DFT results

With vdW-DF-C09, we obtain for Bh-ordered CoPt (at 6 GPa) a magnetic moment of 1.1 μB per atom. When CoPt (P4/mmm) at ambient pressure is measured, the saturation moment per atom is 1.2 μB (magnetization).

With PBE, we obtain for tetragonal lead titanium oxide (uniaxial strain ∥ [001]: +3%, transverse dimensions constant) (remark: doubtful: it relaxed to a cell whose proportions differ from the given one's by over 8%) an electron effective mass of 1.02 electron masses.

With PBEsol, we obtain for FeCo<sub>2</sub>Ni (space group C2/m, #12) a density of states within about 0.2 eV of the Fermi level of 1.087 states/eV per atom, a mean Fermi velocity of 2.635 10⁵ m/s, a spin polarisation near the Fermi level of -70.99 % and a largest spin moment on one atom of 2.597 μB.

Calculations on PdCuIn4 (space group I422) with WC yield a formation energy of -0.2 eV per atom.

With MACE-MPA-0 (machine-learned potential), we obtain for CuBiS<sub>2</sub> (space group Pnma, #62) (remark: doubtful: it includes the strain energy of another functional's geometry) a formation energy of -0.3 eV per atom. When CuBiS2 (Pnma) is measured, the formation enthalpy is -138.2 kJ/mol (298 K, EMF).

Calculations on FeRu<sub>3</sub>Zn<sub>2</sub>Si<sub>2</sub> (space group I4mm, #107) with PBE yield a calculated band gap of 0.0 eV.

With PBE, we obtain for CdZnSeTe (space group R3m) (+0.8% biaxial strain in the (0001) plane) a strain normal to the (0001) plane of -0.537 %.

With LDA, we obtain for cubic Li3Bi (space group Fm-3m) a calculated band gap of 0.4 eV. Experiment gives it a band gap of 0.7 eV (thermal gap).

With HSE06@PBE, we obtain for lanthanum yttriate (space group P3m1, #156) (at 5 GPa) a calculated smallest direct gap of 6.202 eV.

With PBE+D3(BJ), we obtain for rutile stannic oxide (space group P4<sub>2</sub>/mnm, #136) a volume of 12 Å³ per atom. Measurements on it find a volume of 11.92 Å³/atom (diffraction).

With PBEsol, we obtain for ZrVN<sub>2</sub> (space group P4/mmm, #123) (uniaxial strain ∥ [110]: +2.25%, transverse dimensions constant) a density of states within about 0.2 eV of the Fermi level of 0.759 states/eV per atom, a mean Fermi velocity of 3.996 10⁵ m/s, a spin polarisation near the Fermi level of 39.87 %, a largest spin moment on one atom of 0.883 μB, an energy relative to the unstrained cell of 8.258 meV/atom and a uniaxial stress, positive in tension of 10.95 GPa.

With PBE, we obtain for Na2V3Cl8 (space group R-3m) (remark: not the ground state) a density of 2.587 g/cm³, a mean distance to the nearest neighbour of 2.548 Å, a lattice constant a of 7.414 Å, a lattice constant c of 19.52 Å and a mean distance from the V site to its 6 nearest neighbours of 2.499 Å.

Calculations on NaMoO<sub>2</sub> (space group R-3m, #166) (+1.2% (0001) biaxial strain) with PBEsol yield a strain normal to the (0001) plane of -0.725 %.

With PBEsol, we obtain for Sn3SiO8 (space group P2/m) (at 10 GPa) a calculated smallest direct gap of 1.857 eV.

Calculations on α-NiS (space group P63/mmc) with PBEsol yield a lowest optical phonon at the zone centre (negative if imaginary) of 94.53 cm⁻¹.

With PBE+D3, we obtain for BaSrF<sub>2</sub>I<sub>2</sub> (space group R-3m, #166) a volume of 33 Å³ per atom.